First-principles data

GGA-PBEsol gives MoPt (space group P-6m2) (lattice parameters set to MoRu values) a mean distance to the nearest neighbour of 2.709 Å and a mean distance from the Pt site to its 12 nearest neighbours of 2.723 Å.

PET-MAD-S 1.6 (machine-learned potential) predicts that BaCdBiF (space group P4/nmm) (uniaxial [001] strain of +2%) has an energy relative to the unstrained cell of 0.768 meV/atom and a uniaxial stress, positive in tension of 0.477 GPa.

GGA-PBEsol gives ordered In0.75Ga0.25P (space group Amm2) (+1.5% equibiaxial strain in (001)) a volume of 24.3 Å³/atom.

GGA-PBE predicts that TaVSe5 (space group Pm) has a density of 5.536 g/cm³, a mean distance to the nearest neighbour of 2.463 Å, a lattice constant a of 4.958 Å, a lattice constant b of 4.706 Å, a lattice constant c of 8.139 Å and a β of the conventional cell of 98.15 °.

DFT-LDA predicts that elpasolite Rb2KGaF6 (space group Fm-3m) has a volume of 16.0 Å³/atom.

HSE gives germanium a computed band gap of 0.39 eV.

PBE+U gives EuHg2O2F2 (space group P4/mbm) a volume of 17.9 Å³/atom.

rigid-ion Morse (force field) predicts that ordered ZnSn0.5Ge0.5O3 (space group R3) (remark: without LO-TO splitting) has a highest zone-center phonon of 842 cm-1.

GGA-PBE gives Ba2ZrPbO6 (space group P4/mmm) a density of 7.046 g/cm³, a mean distance to the nearest neighbour of 2.301 Å, a lattice constant a of 4.294 Å, a lattice constant c of 8.551 Å and a mean distance from the Zr site to its 6 nearest neighbours of 2.125 Å.

GGA-PBE predicts that ordered Cd0.5Zn0.5S (space group Cm) has a computed band gap of 1.56 eV.

r2SCAN+D3(BJ)-ATM predicts that fluorite-type strontium chloride (+2% equibiaxial strain in (001), other strain components zero) has a hole mass (harmonic mean over directions) of 1.087 m_e, an energy relative to the unstrained cell of 6.444 meV/atom and a mean in-plane stress, positive in tension of 1.755 GPa.

HSE06@PBE gives LaYAl2O6 (space group I-42m) (-1.5% biaxial strain in the (001) plane, other dimensions held) a computed band gap of 5.37 eV.

DFT-LDA predicts that 2H-tungsten diselenide has a volume of 19.5 Å³/atom. In the lab, WSe2 (P63/mmc) shows a volume of 20.26 Å³/atom (diffraction).

r2SCAN+rVV10 gives GaTaSe4 (space group Cmmm) (on the lattice of CrTaSe4) a density of states within about 0.2 eV of the Fermi level of 0.188 states/eV per atom.

HSE gives Mg3ZnO4 (space group P4/mmm) a computed band gap of 4.47 eV.

GGA-PBEsol predicts that cubic pyrochlore scandium pyrogermanate (-0.8% equibiaxial strain in (111)) has a volume of 10.0 Å³/atom.